ZnIn5S8 (F-43m, cubic) by DFT-PBEsol => atomic volume 22.4 Å³ per atom
MgZnS2 (Pna21, orthorhombic), temperature: 300 by DFT-r2SCAN => lattice thermal conductivity along [001] at 300 K obtained by solving the BTE with r2SCAN force constants 13.69 W/m·K
Hg3MoO6 (P-1, triclinic) by r²SCAN+rVV10 => mass per unit volume 8.71 g cm⁻³, energy relative to competing phases 51 meV atom⁻¹, energy of cohesion 3.63 eV/atom
Sr4LaTi5O15 (C2/m) by G0W0 from r²SCAN => band narrowing at EF from r2SCAN to G0W0 3 %, width of the occupied bands in r²SCAN-based single-shot GW 0.29 eV, G0W0 quasiparticle weight at the Fermi level (r2SCAN starting point) 0.555
PtSnS (P213, cubic) by DFT-r2SCAN => atomic volume 19.5 Å³ per atom
Zr3Cu4Si2 (P-62m) by DFT-PBEsol => room-temperature resistivity 80.4 uOhm cm
BaZn2O3 (Pna21, orthorhombic) by DFT-r2SCAN => static dielectric constant 13.6
Sc2Mg3Ag3 (P4/mmm, tetragonal) by DFT-r2SCAN => K0 65 GPa
Ga3AlN4 (Cm, monoclinic) by B3LYP => calculated minimum direct band gap 3.98 eV, calculated band gap including spin-orbit coupling 3.98 eV, mass per unit volume 5.33 g cm⁻³, energy relative to competing phases 5 meV atom⁻¹; vs expt.: Al0.25Ga0.75N (alloy, amorphous): optical gap = 4.1 eV (film, from transmission cutoff near 300 nm, UV-visible transmission); Ga3AlN4 (alloy, P63mc): band gap = 3.95 eV (film, 106 nm, 300 K, spectroscopic ellipsometry)
Y2In2Se5 (P-3m1, trigonal) by r²SCAN+rVV10 => lowest principal plasma energy 0.22 eV, Ep,mid/Ep,max of the three principal plasma energies 1, solar absorptivity of a planar surface 68 %, luminous transmittance in daylight (10 nm film) 54 %, localized surface plasmon resonance quality factor −ε1/ε2 at 1550 nm 0.34, reflectivity R(λ = 1550 nm) 59 %
orthorhombic HoCoO3 by DFT-r2SCAN (remark: 4f moments left out) => magnetization M 0.00 μ_B/atom
Sr3Mg7Ga4 (C2/m, monoclinic) by DFT-r2SCAN => ξ_clean (r²SCAN) 2655 nm, λL (clean limit, r2SCAN) 69 nm, electron–phonon coupling constant times mean square phonon energy in r2SCAN 109 meV², Allen-Dynes logarithmic average frequency ωln calculated with the r2SCAN functional 13.5 meV
Fe3Co4Al (Im-3m), (211) surface by DFT-r2SCAN => γ_surf 2.90 J/m^2
CuAl2O4 (I41/amd) by Boltzmann equation in r²SCAN+U => κC/(κP + κC) at T = 300 K (r2SCAN+U phonon BTE) 12.00 %, mean relative phonon linewidth at 300 K (BTE, r2SCAN+U) 2.42 %
Rb2WSe4 (Pnma, orthorhombic) by a photodiode's simulation (drift-diffusion, with HSE06's gap and carriers and r²SCAN+rVV10's spectrum) => bandwidth-efficiency product 0.00 GHz
CdI2-type SiS2 (P-3m1, trigonal) by a learned potential, harmonic, on a structure that the potential relaxed and DFT didn't => lowest Γ-point optical phonon frequency from a machine-learned potential (negative if imaginary) 245 cm⁻¹, MLIP highest zone-center phonon frequency without the non-analytical correction 592 cm⁻¹, lowest vibrational wavenumber among modes that double the unit cell (machine-learned force field, negative when imaginary) 33 cm⁻¹, imaginary soft-mode frequency from an ML potential (most negative value, 0 if none) 0 cm⁻¹, upper limit of the phonon spectrum predicted by an ML potential 609 cm⁻¹, average phonon frequency from a machine-learning interatomic potential 313 cm⁻¹; vs expt.: SiS2 (bulk chain structure of edge-sharing tetrahedra, Ibam): highest zone-centre phonon = 630 cm⁻¹ (Raman)